At the PBEsol level, MgZn3O4 (space group I4/mmm) shows a theoretical smallest valence-to-conduction band gap at the same k-point of 2.633 eV. Experimentally, MgZn3O4 (alloy, P63mc) has a band gap of 3.83 eV (film, optical absorption).
At the HSEsol level, Hf2B3(100) surface (space group Cmcm) (film thickness 5.2 Å) shows a theoretical bandgap energy of 0.0 eV.